| Compound | Symmetry | System | lab value | Theory | Cell volume per atom [Å³ per atom] |
|---|---|---|---|---|---|
| Co5SbTe2 | I4/mmm | - | - | r2SCAN+rVV10 | 16.7 |
| CdMgSSe | Pmm2 | - | - | r²SCAN | 25.7 |
| ordered AlP0.25Sb0.75 | I-42m | - | - | vdW-DF2 | 29.1 |
| HfAuZn2 | Fm-3m | - | - | GGA-PBEsol | 15.9 |
| WFr2OCl5 | I4mm | - | - | HSE12 | 32.5 |
| Sc2MgGeO6 | P-3m1 | -1.6% biaxial strain in the (0001) plane | - | GAM | 12.8 |
| Zr2Hf3Sc | P-62m | - | - | r²SCAN | 22.9 |
| ordered CaHg0.5Zn0.5Se2 | R3m | - | - | GGA-PBEsol | 29.6 |
| PtRhIrTi | Pmmm | - | - | SOGGA | 14.0 |
| chalcopyrite GaCuSe2 | - | +2.25% biaxial strain in the (110) plane | unstrained GaCuSe2 (I-42d): volume = 21.76 Å³/atom (293 K, diffraction) | HSE | 22.8 |
| Mg2PtAg | P4/mmm | - | - | SCAN+rVV10 | 16.1 |
| ordered In0.25Ga0.25Al0.5N | P-42m | +1% biaxial strain in the (001) plane | - | GGA-PBEsol | 11.9 |
| γ-Rh2SrAs2 | - | +2.4% uniaxial strain along [001] | - | AM05 | 19.5 |
| ZnAg2SiS2Te2 | C2 | - | - | GGA-PBEsol | 24.0 |
| Al5AsSb4 | Imm2 | - | - | r²SCAN | 28.1 |
| TiSnTe4 | P2/m | - | - | rVV10 | 31.3 |
| Ra2LaMoO6 | Fm-3m | -1% biaxial strain in the (001) plane | - | GGA-PBEsol | 15.8 |
| Cu4Y4O4SSe3 | P4mm | - | - | PET-OMAD-S (machine-learned potential) | 15.5 |
| CuTi4AgPt4 | Pmm2 | - | - | HSE | 15.2 |
| hafnon (HfSiO4) | - | - | volume = 10.73 Å³/atom (diffraction) | SevenNet-l3i5 (machine-learned potential) | 11.0 |
| CuIrHf | Cmcm | -2.25% biaxial strain in the (010) plane | - | rev-vdW-DF2 | 15.9 |
| RhPTe | P2_13 | - | - | PET-OMAD-S (machine-learned potential) | 18.2 |
| ordered Hg0.5Zn0.5S0.25Te0.75 | Pm | at 2 GPa | - | optB86b-vdW | 28.5 |
| Sr2Fe2OS2Br2 | I4/mmm | - | - | r²SCAN | 20.5 |